Calculated properties

compound, symmetry, system, theory, remark, result, experiment
Ba4Cu3Ge20, Pm-3n, -, optB86b-vdW, -, enthalpy of formation -0.32 eV/atom, -
cubic double perovskite strontium aluminum niobate, -, -, PBE0, -, lattice parameter along the a axis 7.770 Å, "a = 7.779 Å (295 K, X-ray powder diffraction)"
LaAu2Ge2, "I4/mmm, No. 139", -, r2SCAN+rVV10, -, enthalpy of formation -0.65 eV/atom, -
zinc-blende ZnTe, -, -, LDA, -, low-frequency dielectric constant 11.3, static permittivity = 9.67 (sphalerite)
diopside (CaMgSi2O6), C2/c, -, "RPBE, Reuss's bound, as under hydrostatic pressure", -, bulk modulus B0 80 GPa, bulk modulus = 114.6 GPa (Brillouin scattering)
Eu3In2P4, "Pnnm, No. 58", -, GGA-PBEsol, -, lattice parameter along the a axis 6.391 Å; b lattice parameter 15.725 Å; c-axis length 4.245 Å, "a = 6.699, b = 16.097, c = 4.271 Å (90 K, diffraction, on the paper's own axes)"
WOF4 (tungsten oxytetrafluoride), "P-1, No. 2", -, GGA-PBEsol, it relaxed far from the starting structure, V/N 18.8 Å³/atom, WOF4 (C2/m): volume = 14.86 Å³/atom (diffraction)
orthorhombic strontium hydride, -, structure relaxed at the r²SCAN level, AFQMC, -, crystal cohesive energy 2.75 eV/atom, cohesive energy = 2.69 eV per atom
Be3Al2Si6O18 (beryllium aluminum silicate), "P6/mcc, No. 192", -, r2SCAN0, -, lattice parameter along the a axis 9.163 Å; c-axis length 9.165 Å, "a = 9.206, c = 9.205 Å (beryl, X-ray diffraction)"
δ-TaN, Fm-3m, -, "BEEF-vdW, with its ensemble's spread", -, enthalpy of formation -0.74 eV/atom, TaN (phase not stated): formation enthalpy = -252.3 kJ/mol (298 K)
EuBiW2O9, "Pnma, No. 62", -, "HSE06, corrected for spin-orbit coupling", -, enthalpy of formation -2.15 eV/atom, -
monazite-type europium phosphate, -, -, vdW-DF3-opt2, -, lattice parameter along the a axis 6.388 Å; b lattice parameter 6.923 Å; c-axis length 8.076 Å; angle β between lattice vectors a and c 126.36 °, "b = 6.864 Å (powder X-ray diffraction, on the paper's own axes)"
grossular garnet Ca3Al2Si3O12, -, -, GGA-PBEsol, -, longitudinal elastic wave velocity 9.09 km/s; S-wave velocity VS 5.30 km/s; Debye temperature 803 K, "longitudinal speed of sound = 9.31 km/s (grossular (garnet)), transverse speed of sound = 5.43 km/s (grossular, 298 K, Voigt-Reuss-Hill average), Debye temperature = 824 K (grossular garnet, 300 K)"
BaNd2Ti3O10, "P2_1/m, No. 11", -, B3LYP, it relaxed far from the starting structure, lattice parameter along the a axis 7.721 Å; b lattice parameter 7.652 Å; c-axis length 14.758 Å; angle β between lattice vectors a and c 97.71 °, -
BaLa2ZnO5, "I4/mcm, No. 140", -, revPBE+D3, -, enthalpy of formation -2.81 eV/atom, -
rock-salt potassium iodide, -, -, r2SCANh, -, enthalpy of formation -1.74 eV/atom, formation enthalpy = -327.9 kJ/mol (298 K)
BaAl4Se7, "Pc, No. 7", r2SCAN+rVV10 optimized structure, PBE0, -, calculated electronic band gap 4.02 eV, -
epsilon-FeSi, P213, -, RPBE, -, lattice parameter along the a axis 4.475 Å, a = 4.482 Å
gadolinium aluminate perovskite, -, -, BLYP, -, shear modulus (isotropic average) 102 GPa; E_iso 256 GPa; isotropic Poisson's ratio 0.255; elastic stiffness coefficient c11 260 GPa; elastic stiffness coefficient c12 119 GPa; elastic stiffness coefficient c13 100 GPa, "shear modulus = 120 GPa (perovskite, isotropic aggregate value)"
vacancy-ordered double perovskite rubidium hexabromotellurate, "Fm-3m, No. 225", -, HSEsol, -, enthalpy of formation -1.12 eV/atom, -
L12 FeNi3, -, -, AM05, -, elastic stiffness coefficient c33 318 GPa; elastic stiffness coefficient c44 154 GPa; elastic stiffness coefficient c66 154 GPa, C44 = 124 GPa (298 K)
tetragonal barium molybdate, -, -, vdW-DF2, -, bulk modulus B0 58 GPa, "bulk modulus = 56 GPa (scheelite, high-pressure synchrotron powder X-ray diffraction)"
Ba3P3O10Cl, "Pca2_1, No. 29", -, HSEsol, -, calculated direct gap Eg^dir 7.07 eV, -
K2Mn(SO4)2·2H2O, P-1, -, MS2, -, V/N 12.0 Å³/atom, volume = 11.94 Å³/atom (diffraction)